SevenNet-0 (machine-learned potential) predicts that tetragonal CaAg₂S₂ (I4/mmm, no. 139) has an enthalpy of formation of -0.7 eV/atom.

r²SCAN gives tetragonal Co₄Pd₅ (I4/mmm, no. 139) a softest optical mode frequency at q = 0 (negative if unstable) of 99.26 cm^-1.

GGA-PBEsol predicts that hexagonal NaGeP (P6₃mc, no. 186) has a static dielectric constant κ of 15.

SevenNet-0 (machine-learned potential) gives monoclinic Li₂TlRhO₄ (P2/m, no. 10) a softest optical mode frequency at q = 0 (negative if unstable) of -151.9 cm^-1.

GGA-PBEsol gives ZrCoZnIn (F-43m) an enthalpy of formation of -0.2 eV/atom.

r²SCAN gives trigonal In₂GaAlSb₄ (P3m1, no. 156) (remark: without LO-TO splitting) a highest optical phonon frequency at Γ of 314 cm^-1.

EAM (force field) predicts that monoclinic Zr₄CuPd₃Al₄ (P2/m, no. 10) has a Voigt–Reuss–Hill shear modulus of 36.18 GPa, a polycrystalline Young's modulus (Hill) of 99.51 GPa, a largest normal-mode wavenumber at the simulation cell's Brillouin-zone center of 384.5 cm^-1, a mixing enthalpy with respect to Imma ZrCuAl and Imma ZrPdAl of 0.491 meV per atom, a νH of 0.375 and a speed of sound (longitudinal, polycrystalline) of 5.209 km s⁻¹.

HSE gives tetragonal CoPt₄Ni (P4/mmm, no. 123) (uniaxial [100] strain of +0.75%) a density of electronic states g(E) within roughly 0.2 eV on either side of the Fermi level of 0.348 states/eV per atom, a near-EF spin polarization of -14.90 %, a maximum atom-resolved spin moment of 2.450 Bohr magnetons, an E_strained − E_unstrained of 0.854 meV per atom and a tension-positive uniaxial stress of 2.329 GPa.

r²SCAN predicts that rhombohedral HgBe₄STe₄ (R3m, no. 160) (remark: doubtful) has a me* of 0.52 mₑ.

r²SCAN predicts that powellite (CaMoO₄) (+1% equibiaxial strain in (110), other strain components zero) (remark: without LO-TO splitting) has a highest optical phonon frequency at Γ of 890 cm^-1. Experiment gives unstrained CaMoO4 (I41/a) a highest zone-centre phonon of 877 cm⁻¹ (Raman spectroscopy).

WC predicts that tetragonal MgZnSSe (P4/mmm, no. 123) has an enthalpy of formation of -1.0 eV/atom.

LC-ωPBE gives cubic Tl₂SBr₆ (Fm3̄m, no. 225) a calculated bandgap of 6.4 eV.

HSE predicts that Pd2Ag2Al (I4/mmm) (+3% shear strain between [100] and [001]) has a density of electronic states g(E) within roughly 0.2 eV on either side of the Fermi level of 0.216 states/eV per atom, an E_strained − E_unstrained of 2.547 meV per atom and a shearing stress of 1.729 GPa.

r²SCAN gives orthorhombic GeSi₉C₂ (Pmm2, no. 25) (uniaxial [100] strain of +1.6%) a softest optical mode frequency at q = 0 (negative if unstable) of 89.96 cm^-1.

DFT-LDA predicts that tetragonal YNiHgSn₂ (I4̄m2, no. 119) has an enthalpy of formation of -0.2 eV/atom.

rSCAN gives monoclinic LaO₂ (C2/m, no. 12) (remark: doubtful: it includes the strain energy of another functional's geometry) an energy relative to the Immm phase of -81.33 meV per atom.

evGW0@PBEsol predicts that HfSe2 (R-3m) has a calculated bandgap of 1.3 eV. In experiments on HfSe2 (P-3m1), the band gap is 1.1 eV.

GGA-PBEsol predicts that orthorhombic SnGe₂Si₅ (Pmm2, no. 25) ((100)-plane biaxial strain: -3.6%) (remark: without LO-TO splitting) has a highest optical phonon frequency at Γ of 495 cm^-1.

rev-vdW-DF2 predicts that trigonal InAl₃P₃Sb (P3m1, no. 156) has a bulk modulus B0 of 66 GPa.

GGA-PBEsol predicts that orthorhombic P₂Se₅ (Fdd2, no. 43) has a V/N of 30 Å³ per atom. In experiments on P2Se5 (P21/c), the volume is 26.97 Å³/atom (295 K, diffraction).

PET-OMAD-S (machine-learned potential) gives monoclinic Sc₂MoAl₂Ga (C2/m, no. 12) a softest optical mode frequency at q = 0 (negative if unstable) of 94.17 cm^-1.

r²SCAN gives orthorhombic SnGe₃ (Cmcm, no. 63) an enthalpy of formation of 0.0 eV/atom.

r²SCAN gives tetragonal Ti₂Rh (I4/mmm, no. 139) ((001)-plane biaxial strain: -3.6%) a softest optical mode frequency at q = 0 (negative if unstable) of 182.3 cm^-1.

MS2 gives monoclinic CSi₂ (P2/m, no. 10) a calculated bandgap of 0.0 eV.